DFT results

Q: What does r2SCAN give for monoclinic Mn$_2$SiGe (P2$_1$, monoclinic) (remark: doubtful)?
A: The MnSi–MnGe mixing energy (P213 endmembers as reference) is 28.06 meV/atom.

Q: What does HSE06 give for Se substituting for P (SeP) in NaCl-type scandium phosphide (sublattice concentration 1/27)?
A: The mean density of states in a window of roughly ±0.4 eV centred on E$_F$ is 0.087 states/eV per atom.

Q: What does optPBE-vdW give for orthorhombic Mo$_3$Ga$_2$B$_2$ (Immm, orthorhombic) (remark: doubtful: it includes the strain energy of another functional's geometry)?
A: The formation energy from the elements is 0.16 eV per atom.

Task: estimate the r2SCAN result for orthorhombic BaSrMgZnN (Pmmm, orthorhombic).
Answer: mean density of states in a window of roughly ±0.4 eV centred on E$_F$ 0.642 states/eV per atom

Q: What does r²SCAN+SOC give for the (111) facet of cubic MgGa$_3$ (Pm-3m, cubic) (4.8 Å slab)?
A: The specific surface energy is 0.55 J/m^2.

Task: estimate the r²SCAN+rVV10 result for the (100) facet of tetragonal magnesium silicide (Mg$_2$Si) (P4/nmm, tetragonal) (6.2 Å slab).
Answer: work function Φ 4.02 eV

Q: What does r²SCAN+rVV10 give for the (11-20) facet of hexagonal Ni$_3$GeSi (P-6m2, hexagonal) (5.7 Å slab)?
A: The work function Φ is 4.94 eV.

Task: estimate the r2SCAN result for orthorhombic W$_2$CoPt$_5$ (Amm2, orthorhombic).
Answer: average volume per atom 14.7 A^3/atom

Task: estimate the r2SCAN result for cubic Ti$_3$ZnN (Pm-3m, cubic).
Answer: cell parameter a 4.086 Å

Task: estimate the LDA result for O substituting for N (ON) (next to 1 Al and 3 Ga) in rhombohedral GaAlN$_2$ (R3m, rhombohedral) (sublattice concentration 1/16).
Answer: theoretical largest gap near E$_F$ 2.213 eV and theoretical energy gap between occupied and unoccupied states 0.000 eV

Task: estimate the r²SCAN+D3(BJ)-ATM result for the (100) facet of tetragonal Cs$_2$RhF$_4$Cl$_2$ (I4/mmm, tetragonal) (3.5 Å slab).
Answer: electron affinity 5.76 eV

Task: estimate the HSEsol result for the (100) facet of orthorhombic copper germanium selenide (Cu$_2$GeSe$_3$) (Cmc2$_1$, orthorhombic) (5.8 Å slab).
Answer: electron affinity 4.16 eV

Task: estimate the r2SCAN result for the neutral Mn self-interstitial (Mn$_{i}$) in cubic Ba$_2$PoMnO$_6$ (Fm-3m, cubic) (supercell size: 40 atoms) (remark: not the ground state).
Answer: displacement d$_{max}$ of the most displaced host atom 0.490 Å

Q: What does PBEsol give for the (10-10) facet of hexagonal Au$_5$Ag (P-62m, hexagonal) (17.2 Å slab)?
A: The mean density of states in a window of roughly ±0.2 eV centred on E$_F$ is 0.303 states/eV per atom.

When RbPO2H2 (Pnma) is measured, a = 7.984, b = 6.368, c = 7.575 Å (298 K, diffraction, on the paper's own axes).
Task: estimate the r2SCAN result for orthorhombic RbPO$_2$H$_2$ (Pnma, orthorhombic).
Answer: cell parameter a 7.895 Å, lattice parameter b 6.446 Å and cell parameter along the c axis 7.534 Å

Q: What does r²SCAN+D3(BJ) give for the (100) surface of Mg6AuGa (I4/mmm) (7.4 Å film)?
A: The work function Φ is 3.87 eV.